Simulation summary

1. La2VCrO6 (space group P4/mmm): DFT (PBE) density of states within about 0.2 eV of the Fermi energy 0.341 states/eV per atom, spin polarization near E_F 53.80 %, largest atomic spin magnetic moment 2.623 μB
2. La₂FeCoSi₂ (space group #115): WC (remark: doubtful: the average over energy may be far from the value at the Fermi level itself, and can even change the other way) density of states within about 0.2 eV of the Fermi energy 0.488 states/eV per atom
3. AgSb₂Au (space group #65): DFT-LDA density of states within about 0.2 eV of the Fermi energy 0.388 states/eV per atom, mean Fermi velocity ⟨v_F⟩ 12.14 10⁵ m/s
4. alpha-tin monoxide: r2SCAN+rVV10 density of states within about 0.2 eV of the Fermi energy 0.037 states/eV per atom, Voigt–Reuss–Hill shear modulus 30.32 GPa, E_Hill 74.46 GPa, c11 108.9 GPa, c12 94.32 GPa, c13 14.60 GPa
5. CaZrNi₆B (space group #99), at the lattice parameters of CaZrPt₆B: DFT (PBE) density of states within about 0.2 eV of the Fermi energy 0.489 states/eV per atom
6. Ta2NbWC4 (space group R3m), +4.5% shear strain between [1-100] and [11-20]: r2SCAN meta-GGA density of states within about 0.2 eV of the Fermi energy 0.333 states/eV per atom
7. TaSnS₄ (space group #10), at the lattice parameters of TaPtS₄: r2SCAN+D3(BJ) density of states within about 0.2 eV of the Fermi energy 0.368 states/eV per atom
8. La₂NiMnS₆ (space group #225), under an applied pressure of 7.5 GPa: DFT (PBE) density of states within about 0.2 eV of the Fermi energy 0.308 states/eV per atom, spin polarization near E_F -13.19 %, largest atomic spin magnetic moment 3.033 μB
9. KAlZr₂O₆ (space group #225): r2SCAN meta-GGA density of states within about 0.2 eV of the Fermi energy 0.437 states/eV per atom, E − E(Amm2) 640.9 meV/atom
10. MoWO₅ (space group #38): r2SCAN meta-GGA density of states within about 0.2 eV of the Fermi energy 0.291 states/eV per atom
11. YRh₅ (space group #191): r2SCAN meta-GGA density of states within about 0.2 eV of the Fermi energy 1.128 states/eV per atom
12. Ta₂NbN₃ (space group #187): r2SCAN+rVV10 density of states within about 0.2 eV of the Fermi energy 0.036 states/eV per atom
13. B2 AuZn, applied [001]–[110] shear of +4.5%: PBE+D4 density of states within about 0.2 eV of the Fermi energy 0.237 states/eV per atom, mean Fermi velocity ⟨v_F⟩ 14.95 10⁵ m/s, E_strained − E_unstrained 6.590 meV/atom, τ_shear 2.861 GPa
14. Hf₃Zr₂C₄N (space group #8), -3% biaxial strain in (100), no Poisson relaxation: DFT (PBE) density of states within about 0.2 eV of the Fermi energy 0.155 states/eV per atom
15. VPbS₂ (space group #194): rev-vdW-DF2 density of states within about 0.2 eV of the Fermi energy 0.398 states/eV per atom
16. antiperovskite Co₃SnC (space group #221), (001) plane strained biaxially by +1.2%: DFT (PBEsol) density of states within about 0.2 eV of the Fermi energy 0.803 states/eV per atom, spin polarization near E_F -18.92 %, largest atomic spin magnetic moment 0.604 μB
17. hexagonal ReB2 (space group P63/mmc): TPSS density of states within about 0.2 eV of the Fermi energy 0.216 states/eV per atom
18. TaNb₃Bi₄ (space group #25), +2% strain applied along the [001] axis: DFT (PBE) (remark: doubtful) density of states within about 0.2 eV of the Fermi energy 0.320 states/eV per atom
19. NbN (space group Fm-3m): AM05 density of states within about 0.2 eV of the Fermi energy 0.481 states/eV per atom, Voigt–Reuss–Hill shear modulus 137.9 GPa, E_Hill 363.9 GPa, c11 711.9 GPa, c12 147.0 GPa, c44 81.53 GPa [experiment: shear modulus 165 GPa (Voigt average of elastic constants measured by neutron scattering), Young's modulus 360 GPa (cubic, 298 K), C11 608 GPa (295 K, neutron scattering), C12 134 GPa (295 K, neutron scattering), C44 117 GPa (295 K, neutron scattering)]
20. NiW (space group #166), at the lattice parameters of NiFe: PW91 density of states within about 0.2 eV of the Fermi energy 0.846 states/eV per atom, mean Fermi velocity ⟨v_F⟩ 5.388 10⁵ m/s, largest atomic spin magnetic moment 0.000 μB
21. Ti2NiAl5 (space group P2), at 8 GPa: DFT-LDA density of states within about 0.2 eV of the Fermi energy 0.563 states/eV per atom
22. Sr₂Zn₄TlIn (space group #166), at the lattice parameters of Sr₂Hg₄TlIn: PBE+D3 density of states within about 0.2 eV of the Fermi energy 0.517 states/eV per atom
23. Co₂NiSi₆ (space group #139), +2% strain applied along the [110] axis: WC density of states within about 0.2 eV of the Fermi energy 0.254 states/eV per atom
24. Hf2NbNiSi4 (space group Pm): DFT (PBEsol) density of states within about 0.2 eV of the Fermi energy 0.441 states/eV per atom